Computed values

When ordered BaZr0.5Hf0.5O3 (P4/mmm, no. 123) is calculated with DFT (PBEsol), the cell volume per atom is 14 Å3/atom. We ran PBE+D3(BJ) on NbWS2Se2 (P3m1, no. 156) (+3% biaxial strain in the (0001) plane) and found that its cell volume per atom is 20 Å3/atom. When ordered Hf0.5Zr0.25Ti0.25O2 (P2, no. 3) is calculated with DFT (r2SCAN), the calculated E_g (direct) is 3.380 eV. When FeIr (R-3m, no. 166) (+3% biaxial strain in the (0001) plane) is calculated with DFT (PBE), the maximum local spin moment is 2.631 Bohr magnetons. When PbHfO3 (Amm2) is calculated with TPSS (remark: doubtful: it includes the strain energy of another functional's geometry), the ΔE_f is -2.6 eV/atom. When ordered Sn0.25Ge0.25Si0.5O2 (P1, no. 1) (+1.5% uniaxial strain along [001], other dimensions held) is calculated with DFT (r2SCAN), the electron effective mass m* is 0.70 m_0. When ordered PbS0.5Se0.5 (P4/mmm, no. 123) is calculated with DFT (PBE) (remark: doubtful: the gap is so narrow that the bands may be crossed or inverted), the calculated E_g (direct) is 0.060 eV. In the lab, PbS0.5Se0.5 (alloy, Fm-3m) shows a band gap of 0.33 eV (300 K). When HgMnTe2 (P-4m2) (+0.75% biaxial strain in the (001) plane) is calculated with MACE-MPA-0 (machine-learned potential), the cell volume per atom is 35 Å3/atom. We ran DFT (r2SCAN) on CsCl-type TiFe (remark: without LO-TO splitting) and found that its ω_max(Γ) is 260 cm⁻¹. When Gd4Ir6RhGe6 (Im-3m) is calculated with PBE+U, the unit-cell parameter a is 8.477 Å. When BaCaHf2O6 (P4/mmm) (on the lattice of SrCaHf2O6) is calculated with DFT (PBE), the calculated E_g (direct) is 3.726 eV. When alpha-Ti3C2Al is calculated with PET-OMat-S (machine-learned potential), the cell volume per atom is 13 Å3/atom. We ran hybrid DFT (HSE06) on stishovite (SiO2) (P42/mnm) and found that its calculated band-gap energy is 6.9 eV. Experiment gives SiO2 (P42/mnm) an optical gap of 8.75 eV (single crystal, 290 K, optical absorption threshold). When ordered Mg0.5Zn0.5Se (R3m, no. 160) is calculated with PBE0@PBE, the calculated E_g (direct) is 3.204 eV. When LiTaO3 (P4/mbm) is calculated with AM05, the ΔE_f is -2.7 eV/atom. Experimentally, LiTaO3 (hexagonal, R3c) has a formation enthalpy of -1419.2 kJ/mol (298 K). We ran MACE-MPA-0+D3(BJ) (machine-learned potential) on In2Ga2NAs3 (Pm, no. 6) and found that its cell volume per atom is 22 Å3/atom.